{"compound": "Ti5SnIn2O2", "space_group": "I4/mmm", "method": "HISS", "computed band gap E_g [eV]": 0.00}
{"compound": "orthorhombic BaSr₃H₄N₄", "space_group": "#44", "method": "hybrid DFT (HSE06)", "computed band gap E_g [eV]": 2.33}
{"compound": "orthorhombic FeCl₄", "space_group": "#65", "method": "r²SCANh", "computed band gap E_g [eV]": 0.84}
{"compound": "rhombohedral CdZn₃S₂Te₂", "space_group": "#160", "method": "r²SCAN+SOC", "computed band gap E_g [eV]": 0.00}
{"compound": "R-Nb2O5", "space_group": "C2/m", "system": "+2% uniaxial strain along [010]", "method": "hybrid DFT (HSE06)", "computed band gap E_g [eV]": 3.65, "measured": "unstrained Nb2O5 (phase not stated): band gap = 3.48 eV"}
{"compound": "monoclinic ZnHgWO₄", "space_group": "#9", "method": "DFT (r2SCAN)", "computed band gap E_g [eV]": 2.28}
{"compound": "GaPO4", "space_group": "I-4", "system": "+1.5% uniaxial strain along [110], other dimensions held", "method": "DFT (r2SCAN)", "computed band gap E_g [eV]": 5.51, "measured": "unstrained GaPO4 (P3121): band gap = 7.1 eV"}
{"compound": "cubic Cd₃ZnSe₄", "space_group": "#215", "method": "r²SCANh", "computed band gap E_g [eV]": 1.75}
{"compound": "tetragonal BePbSb₂", "space_group": "#122", "system": "biaxially strained by -1% in the (100) plane", "method": "HSEsol", "computed band gap E_g [eV]": 0.00}
{"compound": "rhombohedral CaMgS₂O₈", "space_group": "#148", "method": "PBE0+SOC", "computed band gap E_g [eV]": 8.97}
{"compound": "tetragonal BSi₂As", "space_group": "#122", "system": "biaxially strained by +0.75% in the (001) plane", "method": "hybrid DFT (HSE06)", "computed band gap E_g [eV]": 0.64}
{"compound": "HfTi2Te6", "space_group": "P-31m", "system": "-3% biaxial strain in the (0001) plane", "method": "r²SCAN+D3(BJ)", "computed band gap E_g [eV]": 0.00}
{"compound": "GdHBr2", "space_group": "P63/mmc", "method": "LDA+U", "computed band gap E_g [eV]": 3.03}
{"compound": "hexagonal LaPtSn", "space_group": "#187", "system": "biaxially strained by -3.6% in the (112̄0) plane", "method": "HSEsol", "computed band gap E_g [eV]": 0.00}
{"compound": "cubic BaY₂O₄", "space_group": "#227", "system": "biaxially strained by +0.75% in the (110) plane", "method": "revM11", "computed band gap E_g [eV]": 9.82}
{"compound": "trigonal NaRbTeSe", "space_group": "#156", "method": "hybrid DFT (HSE06)", "computed band gap E_g [eV]": 0.94}